Calculated properties

As1 Ga1 In1 P1 [P3m1], (112̄0)-plane biaxial strain: +1% by r²SCAN+D4 => theoretical band gap 0.62 eV
O5 Sn1 W1 [I4mm] by r²SCAN => theoretical band gap 2.59 eV
cubic SrTiO3 [Pm-3m] by GW (G0W0 from PBE) => theoretical band gap 3.30 eV [experiment: band gap = 3.24 eV (powder, diffuse reflectance)]
Hg3 Mg1 S6 Zn2 [P3m1], in the CdHg₃Zn₂S₆ lattice by HSE06@PBE => theoretical band gap 1.17 eV
Ba1 O6 Pb1 Zr2 [I4mm], (001)-plane biaxial strain: +0.8% by r²SCAN => theoretical band gap 3.85 eV
LiGaO₂ (lithium gallium oxide) [P4/mmm], uniaxial strain ∥ [001]: +1.6%, transverse dimensions constant by PW91 => theoretical band gap 1.20 eV [experiment: unstrained LiGaO2 (Pna21): band gap = 5.6 eV (powder, optical band gap)]
Pd2 Se1 Te1, 2D sheet, in the Ni₂SeTe lattice by optB88-vdW => theoretical band gap 0.00 eV
TiSi2O6 [C222] by r²SCAN => theoretical band gap 4.57 eV
Na1 Nb1 O2 S1 [P4/mmm], under 15 GPa by DFT-LDA => theoretical band gap 0.82 eV
PbF2 [Fm-3m] by HSE06@PBE => theoretical band gap 5.75 eV [experiment: band gap = 5.84 eV (298 K, reflectance)]
Hf3 O8 Ti1 [P4̄m2] by PBE+rVV10L => theoretical band gap 2.31 eV
rock-salt calcium sulphide [Fm3̄m] by WC => theoretical band gap 2.36 eV [experiment: band gap = 4.41 eV]
Ge6 S2 Se3 Te1 [Cm] by HSE06@PBE => theoretical band gap 0.26 eV
Fe9 Pd2 Pt1 [Cmmm] by DFT-LDA => theoretical band gap 0.00 eV
Mg2 O3 Zn1 [I4/mmm], [001]–[110] shear strain: +3% by GGA-PBE => theoretical band gap 2.44 eV
3C-silicon carbide [F4̄3m], +1.5% uniaxial strain parallel to [110] by GW (G0W0 from PBE) => theoretical band gap 2.09 eV [experiment: unstrained SiC (3C, F-43m): band gap = 2.23 eV (300 K)]
Mo1 Nb1 S3 Se1, 2D sheet, uniaxial strain of +0.75% parallel to the shortest primitive vector by GGA-PBE => theoretical band gap 0.00 eV
KYZr2O6 [Amm2] by LAK => theoretical band gap 4.30 eV
O8 Pb1 Si3 [C2] by HSE06@PBE => theoretical band gap 3.69 eV
In4 S1 Se1 Te2, 2D sheet, uniaxial strain of +0.75% parallel to the shortest primitive vector by DFT-LDA => theoretical band gap 0.84 eV
Au1 Mg1 [Pm3̄m], in the LiAu lattice by GGA-PBE => theoretical band gap 0.00 eV
Hf3ZrO8 [P1], +1.5% biaxial strain in the (001) plane, other dimensions held by GGA-PBE => theoretical band gap 3.98 eV
CaCl2 [R-3m] by HSE06@PBE => theoretical band gap 6.87 eV [experiment: CaCl2 (Pnnm): band gap = 10.5 eV (single crystal, XPS and quantum yield)]
Ga2 In2 Sr1 [Imm2], -2.4% (010) biaxial strain, out-of-plane dimension fixed by GGA-PBE => theoretical band gap 0.00 eV
Na₂CO₃ (soda ash) [C2/m], (010)-plane biaxial strain: -1% by GGA-PBE => theoretical band gap 3.98 eV
Ga1 In1 Se2 [P6₃mc] by r²SCAN+rVV10 => theoretical band gap 0.90 eV
Mo1 S1 Se1, 2D sheet, +3% in-plane biaxial strain by HSE06@PBE => theoretical band gap 1.45 eV
CsGeI3 [R3m] by GW (G0W0 from PBE) => theoretical band gap 1.63 eV [experiment: band gap = 1.6 eV]
Bi2 In1 Sb1 Te6, 2D sheet by PW91 => theoretical band gap 0.37 eV
Mo1 O4 W1 [P6̄m2], -0.5% uniaxial strain parallel to [11̄00] by GW (G0W0 from PBEsol) => theoretical band gap 1.29 eV
BaTi₂O₅ (barium dititanate) [C2], -3.6% (100) biaxial strain, out-of-plane dimension fixed by PBE0 => theoretical band gap 4.19 eV [experiment: BaTi2O5 (C2): optical gap = 3.4 eV (roughly, at an unstated temperature, from the optical absorption edge, on a single crystal)]
GaSbO4 [P3121] by GGA-PBE => theoretical band gap 2.23 eV